- Co1 Mo1 Ta1 (P3m1, no. 156): PBE density of states N(E) averaged over approximately E$_{F}$ ± 0.2 eV 1.075 states/eV per atom, mean Fermi speed 3.206 10⁵ m/s, spin polarization near the Fermi level -5.37 %, maximum site-projected spin moment 1.565 μ_B
- Hf1 Mo1 N2 (P$\bar{3}$m1, no. 164): r²SCAN cell volume per atom 10.9 Å3/atom
- alpha-PbO$_{2}$ (Pbcn, no. 60), under biaxial strain of +2% in the (100) plane: PBEsol ΔE vs. the undeformed cell 2.884 meV atom⁻¹, mean in-plane stress (negative in compression) 1.868 GPa
- Hf1 Si8 Ta1 Ti1 V1 (Cm, no. 8), uniaxial [010] strain of +2%, laterally clamped: PBEsol density of states N(E) averaged over approximately E$_{F}$ ± 0.4 eV 0.472 states/eV per atom, ΔE vs. the undeformed cell 4.647 meV atom⁻¹, uniaxial stress σ (positive in tension) 5.066 GPa
- HfTi3O8 (C222): PBE calculated band gap E$_{g}$ 2.29 eV
- ordered In$_{0.5}$Ga$_{1.5}$NAs (Pm, no. 6), uniaxial [010] strain of +1%, laterally clamped: WC calculated band gap E$_{g}$ 0.00 eV
- ordered W$_{0.75}$Mo$_{0.25}$ (R$\bar{3}$m, no. 166): PET-OMat-S (machine-learned potential) cell volume per atom 16.1 Å3/atom
- Al1 B3 N3 P1 (Pmm2, no. 25), at a pressure of 1.5 GPa: PBE+D3(BJ) cell length a 2.791 Å, lattice parameter b 6.302 Å, lattice constant c 5.002 Å, mass density 2.499 g/cm3, average nearest-neighbour interatomic distance 1.547 Å, distance from nitrogen to the closest atom in its first coordination shell 1.434 Å
- Si4 Ta1 Zr1 (Amm2, no. 38): SevenNet-l3i5 (machine-learned potential) cell volume per atom 15.8 Å3/atom
- Cl6 Cr1 Ru1, nanosheet: PBE+D2 maximum site-projected spin moment 2.621 μ_B
- Al18 Er1 Eu4 Rh6 (F$\bar{4}$3m, no. 216): PBE+U cell length a 13.22 Å
- Mo1 Ni1 (P$\bar{6}$m2, no. 187): LDA (VWN) density of states N(E) averaged over approximately E$_{F}$ ± 0.2 eV 0.963 states/eV per atom, mean Fermi speed 4.454 10⁵ m/s
- Li2HgFeF7 (Imma): PBE+U cell length a 7.202 Å, lattice parameter b 11.01 Å, lattice constant c 7.074 Å
- ScFeO3 (R3c): PET-OMat-S (machine-learned potential) bulk modulus 170 GPa
- La1 Li1 O6 Ti2 (P4/mmm, no. 123): MACE-MPA-0 (machine-learned potential) formation enthalpy -3.16 eV per atom
- orthorhombic BaTiO$_{3}$, uniaxial [100] strain of +4.5%, laterally clamped: GW (G0W0@PBE) calculated minimum direct band gap 4.301 eV [experiment: unstrained BaTiO3 (tetragonal, P4mm): smallest direct gap = 3.13 eV (single crystal, 298 K, from k^2 extrapolation, optical absorption edge)]
- Li4SiO4 (Cmcm): PBE (remark: doubtful: it includes the strain energy of another functional's geometry) formation enthalpy -2.31 eV per atom [experiment: Li4SiO4 (P21/m): formation enthalpy = -556.9 kcal/mol (298 K)]
- Mo1 Nb1 (R$\bar{3}$m, no. 166): WC density of states N(E) averaged over approximately E$_{F}$ ± 0.2 eV 0.889 states/eV per atom
- Fe1 Mn1 Ni6 (Cmmm, no. 65), under biaxial strain of +3% in the (001) plane: RPBE density of states N(E) averaged over approximately E$_{F}$ ± 0.4 eV 0.777 states/eV per atom, spin polarization near the Fermi level -31.48 %, maximum site-projected spin moment 3.417 μ_B
- O6 Th1 Ti2 (C2/m, no. 12), [001] axis strained uniaxially by +2%: r²SCAN calculated minimum direct band gap 3.675 eV
- Ga5P2As3 (R3m), -4.5% biaxial strain in the (0001) plane, other dimensions held: PBE hole effective mass (harmonic mean over directions) 0.153 m_0, ΔE vs. the undeformed cell 54.57 meV atom⁻¹, mean in-plane stress (negative in compression) -9.531 GPa
- Al2 O6 Sr1 Ti1 (I$\bar{4}$2m, no. 121): PBE (remark: doubtful: it includes the strain energy of another functional's geometry) formation enthalpy -2.80 eV per atom
- SiO2 (P6322), +1.2% biaxial strain in the (0001) plane: PBE (remark: doubtful) hole effective mass (harmonic mean over directions) 1.701 m_0
- ZrCrNbN3 (Imm2): PBEsol cell volume per atom 10.3 Å3/atom
- Li2GeO3 (Cmc21), +1% biaxial strain in the (010) plane: PBE+D3(BJ) average electron effective mass 0.53 m_0
- Zn2HfSnO6 (R3): PBEsol cell volume per atom 11.4 Å3/atom
- S2 Sr1 (I4/mcm, no. 140): PBEsol cell length a 6.035 Å, lattice constant c 7.614 Å, mass density 3.635 g/cm3, average nearest-neighbour interatomic distance 2.424 Å [experiment: a = 6.095, c = 7.616 Å (cell quoted from ICSD entry 642)]
- Ge2VBiS5 (P3m1): r²SCAN maximum site-projected spin moment 1.964 μ_B
- Ag1 Co1 O4 Si1 (C222$_{1}$, no. 20): PBE+U cell volume per atom 14.8 Å3/atom
- PbTiN2 (R-3m), at 15 GPa: r²SCAN density of states N(E) averaged over approximately E$_{F}$ ± 0.2 eV 0.115 states/eV per atom
- Mg2ZnO3 (P-3m1): MACE-MPA-0 (machine-learned potential) cell volume per atom 9.8 Å3/atom
- ordered Hf$_{0.75}$Zr$_{0.25}$N (Imm2, no. 44), [010] axis strained uniaxially by +2%: PBE cell volume per atom 11.9 Å3/atom